Crystal	Space group	Case	Method	Remark	Result	lab value
tantalum indium boride (Ta3InB)	Pm-3m, no. 221	on the lattice of Zr3InB	optPBE-vdW	-	N(E) within ~0.2 eV of EF 1.311 states/eV per atom	-
zinc lanthanum silicide (Zn2LaSi2)	P4/mmm, no. 123	-	WC	-	theoretical E_gap 0.00 eV	-
cadmium diarsenide (CdAs2)	I4122, no. 98	at 1.5 GPa	GGA-PBEsol	-	theoretical minimum direct band gap 0.818 eV	-
calcium gold antimonide (CaAuSb)	P63mc, no. 186	-	rSCAN	-	V/N 25.2 Å^3/atom	CaAuSb (P63/mmc): volume = 23.85 Å³/atom (diffraction)
MgZnAl4O8	R3m	-	r²SCAN+D3(BJ)-ATM	-	formation energy from the elements -3.06 eV/atom	-
PtV2S4Se2	C2/m, no. 12	-	rVV10	-	net magnetization 0.24 μB/atom	-
sodium aluminum selenide (NaAlSe2)	C2/c, no. 15	+1.6% biaxial strain in the (001) plane, other dimensions held	HISS	-	theoretical minimum direct band gap 4.016 eV	-
ordered Ta0.5Nb0.5Mo	Fm-3m, no. 225	-	HSEsol+SOC	doubtful: it includes the strain energy of another functional's geometry	energy relative to the P4/mmm phase -5.56 meV atom⁻¹	-